## LaZnAlGaSn in P4mm
GGA-PBEsol results
V/N: 22 Å³/atom

## Mn4CoPtNi4 in P4/m, +2% biaxial strain in the (001) plane
GGA-PBEsol results
remark: not the ground state
density of states N(E) averaged over approximately E_F ± 0.2 eV: 1.009 states/eV per atom
spin polarization near the Fermi level: 24.87 %
largest atomic spin magnetic moment: 3.084 Bohr magnetons
strain energy: 5.669 meV per atom
half-trace of the in-plane stress tensor (compression negative): 3.543 GPa

## CuFeBi in P4/nmm, ε_[001] = +1.6%, uniaxial
GGA-PBEsol results
a: 3.910 Å
unit cell dimension c: 6.640 Å
D_calc: 10.74 g/cm³
mean nearest-neighbour distance: 2.617 Å
minimum distance from Cu to its nearest neighbors: 2.523 Å
longest center-to-vertex distance in the Cu coordination polyhedron: 2.979 Å

## Ta₂NiSi₃ in Fmmm
r2SCAN meta-GGA results
density of states N(E) averaged over approximately E_F ± 0.4 eV: 0.451 states/eV per atom

## IrIn₂ in Fddd, (001) in-plane biaxial strain of -3%
HSE06 hybrid DFT results
density of states N(E) averaged over approximately E_F ± 0.4 eV: 0.361 states/eV per atom
strain energy: 29.53 meV per atom
half-trace of the in-plane stress tensor (compression negative): -8.292 GPa

## Ba₂VO₃ in C2/m, at the lattice parameters of Sr₂VO₃
HSE06 hybrid DFT results
magnetic moment per atom: 0.0 μB/atom

## Cr2N in P42/mnm
MS-B86bl results
V/N: 10 Å³/atom
experimental value: Cr2N (P-31m): volume = 9.97 Å³/atom (diffraction)

## C₆H₁₀N₄O in P1̄, under an applied pressure of 1 GPa
r2SCAN+D3(BJ) results
V/N: 9 Å³/atom
experimental value: C6H10N4O (P-1) at ambient pressure: volume = 10.34 Å³/atom (123 K, diffraction)

## Sc₂Co₃Ga in R3̄m
MACE-MPA-0 (machine-learned potential) results
elastic constant C44: 35.66 GPa
ν_VRH: 0.337
longitudinal sound velocity v_l (polycrystalline): 5.310 km/s
shear sound speed (polycrystalline): 2.631 km/s
Debye temperature from elastic wave velocities: 362.9 K

## C₄H₅N₃Se in P1̄, under an applied pressure of 1.5 GPa
r2SCAN+D3(BJ) results
remark: without LO-TO splitting
maximum zone-center phonon frequency (no LO-TO splitting): 3227 1/cm

## Mn₈N in Fm3̄m
HSE06 hybrid DFT results
remark: doubtful
density of states N(E) averaged over approximately E_F ± 0.2 eV: 0.218 states/eV per atom
spin polarization near the Fermi level: -71.63 %
largest atomic spin magnetic moment: 4.110 Bohr magnetons

## C₂N₂Se₃ in Pnma
DD-r2SCANH results
calculated min. direct gap: 3.924 eV